First-principles data

| Formula | Space group | System | Functional | Remark | Result | measured |
|---|---|---|---|---|---|---|
| AsS3Tl3 | R3m | biaxially strained by +2% in the (11-20) plane, cell otherwise fixed | DFT (PBEsol) | - | mean nearest-neighbour distance 2.585 Å; distance from arsenic to the closest atom in its first coordination shell 2.272 Å; longest As bond length in the first coordination shell 2.276 Å | - |
| Cu3NiPt2 | Cm | -3% (001) biaxial strain | DFT (PBEsol) | - | mean in-plane normal stress in the tension-positive convention -13.20 GPa | - |
| Al3Cu2Ni | P4/mmm | - | DFT (PBEsol) | - | N(E) within ~0.2 eV of EF 0.216 states/eV per atom | - |
| Be15Dy6Mn8 | R3m | - | DFT (PBE) | - | mean atomic volume 13 Å3/atom | - |
| MoSn3S8 | R-3m | -1.2% biaxial strain in the (11-20) plane | DFT (PBE) | - | net spin moment 0.2 Bohr magnetons per atom | - |
| Au3CuSn4 | P-3m1 | - | DFT (PBE) | - | length of lattice vector a 4.368 Å; lattice parameter c 10.96 Å; mass density 10.35 g/cm^3; mean nearest-neighbour distance 2.763 Å | - |
| FeMgO8Ti4 | F-43m | - | MACE-MPA-0 (machine-learned potential) | - | GH 35.97 GPa; Hill Young's modulus EH 101.3 GPa; elastic constant C11 211.6 GPa; elastic constant C12 169.6 GPa; elastic constant C44 51.56 GPa; Hill-averaged Poisson ratio 0.408 | - |
| ThCr2Si2-type As2BaPd2 | I4/mmm | +1.2% (001) biaxial strain | DFT (PBE) | - | N(E) within ~0.2 eV of EF 0.430 states/eV per atom | - |
| HfZrSi2O8 | I-4 | on the lattice of HfZrGe2O8 | DFT (PBE) | - | mean nearest-neighbour distance 1.779 Å; mean bond length between the Si site and its 4 nearest neighbours 1.694 Å | - |
| GeSi3 | P2/m | [100] axis strained uniaxially by -0.5% | Tersoff (force field) | without LO-TO splitting | highest phonon wavenumber at q = 0 (without LO–TO splitting) 531 cm-1 | Si0.75Ge0.25 (diamond-type random alloy, Fd-3m): highest zone-centre phonon 502 cm⁻¹ (film, 300 K, Raman scattering) |
| AlZn | R-3m | +2% (0001) biaxial strain | DFT (PBE) | without LO-TO splitting | highest phonon wavenumber at q = 0 (without LO–TO splitting) 272 cm-1 | - |
| C3GePb4 | Amm2 | [001] axis strained uniaxially by -2% | DFT (PBEsol) | - | N(E) within ~0.2 eV of EF 0.198 states/eV per atom; strain energy per atom 1.865 meV/atom; uniaxial stress (tension positive) -1.306 GPa | - |
| Al5AsP4 | Imm2 | - | RPBE | doubtful | conduction-band effective mass 0.33 m0 | - |
| Cd5ZnS5Se | P3m1 | at 1 GPa | DFT (PBE) | - | length of lattice vector a 4.134 Å; lattice parameter c 20.40 Å; mass density 4.765 g/cm^3; mean nearest-neighbour distance 2.524 Å; distance from zinc to the closest atom in its first coordination shell 2.469 Å; longest Zn bond length in the first coordination shell 2.470 Å | - |
| AlN6Sc2Y3 | Cm | - | MACE-MPA-0 (machine-learned potential) | without LO-TO splitting | highest phonon wavenumber at q = 0 (without LO–TO splitting) 613 cm-1 | - |
| As4Ga5Sb | R3m | [0001] axis strained uniaxially by +1.2% | DFT (PBEsol) | - | calculated Eg 0.0 eV | - |
| CN4V4W | P3m1 | - | PET-OMat-S (machine-learned potential) | - | elastic constant C44 184.3 GPa; Hill-averaged Poisson ratio 0.231; longitudinal wave velocity of the polycrystalline aggregate 8.698 km s⁻¹; S-wave velocity of the polycrystalline material 5.142 km s⁻¹; Debye characteristic temperature from elastic data 811.8 K | - |
| As2MgP2Ru6 | Amm2 | +1% (001) biaxial strain | DFT (PBE) | - | length of lattice vector a 3.672 Å; lattice constant b 7.133 Å; lattice parameter c 12.34 Å; mass density 8.657 g/cm^3; mean nearest-neighbour distance 2.444 Å; distance from magnesium to the closest atom in its first coordination shell 2.829 Å | - |
| Ni2SeTe | P-3m1 | cell parameters taken from Cr2SeTe | DFT (PBE) | - | net spin moment 0.1 Bohr magnetons per atom | - |
| Nb3ReS4Se4 | P3m1 | -2% (0001) biaxial strain | r2SCAN+D3(BJ) | - | mean atomic volume 20 Å3/atom | - |
| Ba2BiO6Ta | Fm-3m | - | PW91 | - | formation enthalpy -2.7 eV atom⁻¹ | - |
| Al2GaInOS5 | P1 | -1.5% (001) biaxial strain | DFT (PBEsol) | - | calculated Eg 1.5 eV | - |
| SiO2 | Cmcm | +1% biaxial strain in the (100) plane | Tersoff (force field) | - | strain energy per atom 1.464 meV/atom; mean in-plane normal stress in the tension-positive convention 1.207 GPa | - |
| beta-Ge3N4 | P63/m | +2% biaxial strain in the (0001) plane | PET-OMAD-S (machine-learned potential) | - | strain energy per atom 12.07 meV/atom; mean in-plane normal stress in the tension-positive convention 7.598 GPa | - |